Computed values

| crystal | symmetry | system | experiment | method | result |
|---|---|---|---|---|---|
| tetragonal Ga2 In2 Sr1 | I4/mmm | - | - | anisotropic Eliashberg theory in PBEsol | T$_c$ obtained by solving the anisotropic Eliashberg equations 0.0 K |
| K2MgH4 | I4/mmm | - | volume 15.82 Å³/atom (diffraction) | r2SCAN+rVV10 | atomic volume 15.3 Å3/atom |
| β-tricalcium dinitride | - | - | Ca3N2 (α, anti-bixbyite, Ia-3): band gap 1.55 eV | hybrid DFT (HSE06) | calculated band-gap energy 1.71 eV |
| monoclinic Au1 O8 Rb1 Se2 | C2/m | - | - | r2SCAN+rVV10 | ρ 5.22 g/cc; signed distance to the hull of all other phases (positive above) -16 meV/atom; cohesive energy per atom 3.57 eV/atom |
| tetragonal Cd1 Se5 Sr4 | I4 | temperature: 300 | - | Boltzmann equation in PET-MAD, on a structure that the potential relaxed and DFT didn't | average lattice thermal conductivity at 300 K from the Boltzmann transport equation with a machine-learned potential 1.73 W/mK; lattice thermal conductivity along the most conductive direction at 300 K from the Boltzmann transport equation with a machine-learned potential 1.77 W/mK; phonon thermal conductivity κ$_{ph}$ in the direction where it is lowest, from the Boltzmann equation with an ML potential at 300 K 1.65 W/mK; ratio of maximum to minimum directional lattice thermal conductivity at 300 K from the Boltzmann transport equation with a machine learning interatomic potential 1.08; average isotopically pure lattice thermal conductivity at 300 K (BTE, machine-learning potential) 1.75 W/mK; average phonon broadening relative to mode frequency at 300 K from the BTE with a machine-learning force field 4.2 % |
| LiBO2 | P21/c | - | density 2.18 g/cm³ | r2SCAN+rVV10 | ρ 2.31 g/cc; signed distance to the hull of all other phases (positive above) 32 meV/atom; cohesive energy per atom 5.98 eV/atom |
| SbAs3S6 | Pc | - | - | hybrid DFT (HSE06) | calculated minimum direct band gap 2.61 eV |
| monoclinic Bi1 S3 Sb1 | P2$_1$/m | - | - | r2SCAN, of the electrons alone, at long wavelengths | refr. index 3.144; Δn 0.377 |
| NbBO4 | I41/amd | - | - | hybrid DFT (HSE06) | calculated band-gap energy 4.24 eV |
| orthorhombic bismuth metasilicate | Aem2 | - | - | DFT (r2SCAN) | atomic volume 13.8 Å3/atom |
| Nb2TcB2 | P4/mbm | - | - | DFT (r2SCAN) | formation energy per atom -0.75 eV/atom |
| tetragonal Cl2 O2 Sr2 Zn1 | I4/mmm | - | - | r2SCAN+rVV10 | atomic volume 17.7 Å3/atom |
| monoclinic P2 Si3 | P2$_1$/m | - | - | DFT (r2SCAN) | maximum eigenvalue of the hole effective-mass tensor 0.95 mₑ; vertical energy spacing from the valence band edge to the next band below 0.96 eV; smallest splitting between the lowest and next conduction bands near the conduction band minimum 0.20 eV; minimum splitting between the top two valence bands near the VBM 0.37 eV; magnitude of the exchange splitting of the conduction band edge 0.00 eV; splitting between the spin-up and spin-down valence band maxima 0.00 eV |
| hexagonal Ag1 La3 S7 Sn1 | P6$_3$ | - | - | hybrid DFT (HSE06) | calculated minimum direct band gap 3.08 eV |
| Heusler LaCu$_2$In | - | - | volume 20.14 Å³/atom (diffraction) | DFT (r2SCAN) | atomic volume 20.1 Å3/atom |
| tetragonal Ca3 H4 Pb7 Tl2 | P4/mmm | - | - | r2SCAN+rVV10 | largest principal plasma frequency 5.91 eV; ħω_p,max − ħω_p,min 4.79 eV |